First-principles data

When Sr₂Bi (I4/mmm, no. 139) is calculated with PET-OMAD-S (machine-learned potential), the volume is 37.8 Å³ per atom. When it is measured, the volume is 36.98 Å³/atom (diffraction). We ran GGA-PBEsol on ZrNb₂C₃ (P-3m1, no. 164) and found that its resistivity times mean free path, ρλ (along c) is 11.50 10⁻¹⁶ Ω m². When CaCu₂ (I4/mmm, no. 139) is calculated with r2SCAN meta-GGA, the volume is 18.0 Å³ per atom. When NaPCO (R3m, no. 160) is calculated with SevenNet-0 (machine-learned potential), the volume is 22.7 Å³ per atom. We ran HSE06@PBE on wurtzite ZnO (P63mc) (at 2 GPa) and found that its calculated smallest direct gap is 2.613 eV. Measurements on ZnO (hexagonal, P63mc) at ambient pressure find a band gap of 3.3 eV. We ran GGA-PBEsol on CdPbS₂ (P-4m2, no. 115) and found that its volume is 29.5 Å³ per atom. We ran DFT-LDA on AgCuAl (F-43m, no. 216) and found that its bulk modulus is 110 GPa. When InB3N4 (P-43m) (+1.5% biaxial strain in the (001) plane) is calculated with MACE-MPA-0 (machine-learned potential), the energy relative to the unstrained cell is 4.495 meV/atom and the mean in-plane stress, positive in tension is 5.888 GPa.